Computed values

According to rev-vdW-DF2, 2H-MoTe₂ (#194) has a theoretical band gap of 0.73 eV. Measurements on MoTe2 (P63/mmc) find a band gap of 0.88 eV (2H, 300 K, infrared measurement at ambient conditions).

According to PBE, neutral V_Al in Pt₂CuAl (#47) (biaxially strained by +1% in the (100) plane (tetragonal {110}), cell of 32 atoms) has an electronic DOS in a window of about ±0.4 eV centered on the Fermi energy of 0.327 states/eV per atom.

According to PET-OMat-S (machine-learned potential), Si₇C₃Ge₄ (#160) has an elastic modulus C44 of 52.35 GPa and a ν (Hill average) of 0.235.

At the LDA level, an isolated sheet of Sb₂S₃ (#166) (number of layers: 2) (remark: doubtful) shows a harmonic mean of the directional hole effective masses of 0.461 m₀.

At the PBE level, a (101) slab of CuO (#131) (10.2 Å thick film) shows a work function φ of 5.41 eV. In the lab, CuO (C2/c) shows a work function of 5.34 eV (photoelectric threshold of semiconductor, surface possibly not fully clean).

According to PBE, a (001) film of MnB (about 8 Å thick) has a total magnetic moment per atom of 0.80 μB/atom.

According to r2SCAN+D3(BJ), neutral V_Hf in ordered Hf₀.₅Ti₀.₅Se₂ (#164) (24 atoms/cell) has a mean radial displacement of the defect's first coordination shell (positive outward) of 0.005 Å and a largest atomic shift in the host crystal of 0.034 Å.

According to r2SCAN, a (112̄0) slab of AlB₂P₂As (#156) (5.0 Å thick film) (remark: doubtful: it includes the strain energy of another functional's geometry) has a surface energy σ of 0.89 J/m^2.

At the PET-OMat-S (machine-learned potential) level, Cd₃CoSeS₃ (#38) shows a bulk modulus B0 of 52 GPa.

At the r2SCAN level, neutral V_Zr (next to 2 S and 4 Se) in a sheet of ZrSSe (36 atoms/cell) shows a z_max − z_min of the atomic positions of 3.938 Å, a mean radial displacement of the defect's first coordination shell (positive outward) of -0.274 Å and a largest atomic shift in the host crystal of 0.776 Å.

At the LDA level, Ga₆BiPO₁₄ (#160) (remark: doubtful: it includes the strain energy of another functional's geometry) shows a formation energy referenced to the R3m phases of Ga₃PO₇ and Ga₃BiO₇ of 22.06 meV atom⁻¹.

According to HSE06@PBE, the (100) surface of Mg4ZnS5 (C2/m) (15.9 Å film) has an E_vac − E_VBM of 5.76 eV.